Task: estimate the r²SCAN result for rhombohedral Na2Li2OS in R3m, #160 (remark: doubtful).
Answer: directionally averaged hole effective mass (harmonic mean) 0.996 m₀

Task: estimate the WC result for rhombohedral SrAl2HfO6 in R32, #155 (at 12 GPa).
Answer: calculated minimum vertical band gap 3.931 eV

Task: estimate the r²SCAN result for KBiHf2O6 in P4/mmm.
Answer: V/N 13.7 Å³/atom

Q: What does DFT-LDA give for Hf3V2CN4 in R-3m?
A: The V/N is 10.1 Å³/atom.

Q: What does PET-OMat-S (machine-learned potential) give for tetragonal Ba2ZrTiO6 in P4/mmm, #123 (+1.5% biaxial strain in the (001) plane)?
A: The V/N is 14.4 Å³/atom.

Task: estimate the RPBE+SOC result for a two-dimensional structure of AsNbTe4.
Answer: electronic density of states near the Fermi level (within about 0.2 eV) 0.463 states/eV per atom

Q: What does PET-MAD-S 1.6 (machine-learned potential) give for C54 TiSi2 (at 6 GPa) (remark: without LO-TO splitting)?
A: The ω_max(Γ) is 456 cm^-1.

Task: estimate the DFT-LDA result for trigonal ordered In0.5Ga0.5Te in P-3m1, #164.
Answer: V/N 31.8 Å³/atom

Q: What does GGA-PBE give for HfMoS4 in Pm (on the lattice of WMoS4)?
A: The calculated band gap is 0.00 eV.

Q: What does GGA-PBE give for hexagonal ordered Mo0.5W0.5N in P-6m2, #187 (P-6m2 order with 6% unlike pairs)?
A: The electronic density of states near the Fermi level (within about 0.4 eV) is 0.460 states/eV per atom and the total energy with respect to the P-6m2 configuration with 12% unlike-atom pairs is 2.337 meV per atom.

Task: estimate the DFT-LDA result for GeSiS2Se2 in C2.
Answer: formation enthalpy -0.43 eV per atom

Q: What does MACE-MPA-0 (machine-learned potential) give for tetragonal HfSnSi2O8 in I-4m2, #119 (-0.5% biaxial strain in the (001) plane)?
A: The V/N is 10.9 Å³/atom.

Q: What does optB88-vdW give for NaYAsBr in P4/mmm (-1% biaxial strain in the (001) plane)?
A: The wavenumber of the lowest-lying optical phonon at the Brillouin zone centre (negative if imaginary) is 63.90 cm^-1.

Q: What does GGA-PBE give for Ruddlesden-Popper Sr2SnO4 in I4/mmm, #139 (-1.2% biaxial strain in the (100) plane)?
A: The average electron effective mass is 0.35 m₀.

Q: What does PET-OMAD-S (machine-learned potential) give for orthorhombic Ga3AsSb2 in Imm2, #44?
A: The V/N is 26.5 Å³/atom.

Q: What does GGA-PBEsol give for orthorhombic RuMoGe2Si2 in Amm2, #38?
A: The electronic density of states near the Fermi level (within about 0.2 eV) is 0.557 states/eV per atom.

Q: What does rSCAN give for tetragonal InGa3Al2P6 in P-4m2, #115 (-3% biaxial strain in the (110) plane)?
A: The calculated minimum vertical band gap is 1.456 eV.

Task: estimate the r²SCAN result for Cu2PbGeS4 in I-4 (-2.4% biaxial strain in the (001) plane).
Answer: length of lattice vector a 5.401 angstrom, cell length c 11.73 angstrom, D_calc 5.193 g/cc, mean NN distance 2.341 angstrom, shortest Cu nearest-neighbour distance 2.338 angstrom and maximum first-shell Cu–neighbour separation r_max 2.341 angstrom

Q: What does GGA-PBE give for Pb2FeTaO6 in Pmm2 (remark: not the ground state)?
A: The electronic density of states near the Fermi level (within about 0.2 eV) is 0.223 states/eV per atom, the spin polarisation of the electronic states near the Fermi level is -54.70 % and the largest on-site spin moment is 3.672 μB.
Experiment gives Pb2FeTaO6 (alloy, R3m) an ordered moment of 3.08 μB (for Fe, 10 K, neutron powder diffraction).

Q: What does PET-OMat-S (machine-learned potential) give for Ce4AuPdCu2 in Pmmm?
A: The wavenumber of the lowest-lying optical phonon at the Brillouin zone centre (negative if imaginary) is -43.80 cm^-1.

Task: estimate the DFT-LDA result for monoclinic HfZr2TiN4 in C2/m, #12.
Answer: electronic density of states near the Fermi level (within about 0.2 eV) 0.375 states/eV per atom

Q: What does GGA-PBE give for tetragonal WNbSi4 in P4/mmm, #123?
A: The V/N is 14.2 Å³/atom.

Task: estimate the revPBE result for tetragonal ScGaAl2N4 in P-42m, #111.
Answer: V/N 12.0 Å³/atom

Task: estimate the GGA-PBEsol result for orthorhombic NbIrCoNi in Pmmm, #47.
Answer: V/N 12.8 Å³/atom

Task: estimate the WC result for CaCu5-type GdCo5 (remark: not the ground state).
Answer: electronic density of states near the Fermi level (within about 0.2 eV) 1.623 states/eV per atom and spin polarisation of the electronic states near the Fermi level -73.45 %

Task: estimate the GGA-PBE result for Cs2AgAlBr6 in Fm-3m.
Answer: D_calc 4.460 g/cc, mean NN distance 2.856 angstrom, length of lattice vector a 10.94 angstrom and mean Al-site bond distance (CN = 6) 2.558 angstrom

Task: estimate the PW91 result for a sheet of GaCl3.
Answer: electron affinity χ 4.12 eV

Task: estimate the SevenNet-l3i5 (machine-learned potential) result for Pb2SnHf3O9 in P4/mmm.
Answer: wavenumber of the lowest-lying optical phonon at the Brillouin zone centre (negative if imaginary) -130.2 cm^-1

Q: What does PET-MAD-S 1.6 (machine-learned potential) give for hexagonal Au4InGe in P-6m2, #187 (remark: without LO-TO splitting)?
A: The ω_max(Γ) is 147 cm^-1.

Task: estimate the PET-OMat-S (machine-learned potential) result for B2 AgCd (remark: without LO-TO splitting).
Answer: ω_max(Γ) 122 cm^-1

Task: estimate the r²SCAN result for W2GeSi in P-6m2.
Answer: formation enthalpy 0.10 eV per atom

Task: estimate the GGA-PBE result for trigonal ordered InP0.5Sb0.5 in P3m1, #156 (remark: without LO-TO splitting).
Answer: ω_max(Γ) 283 cm^-1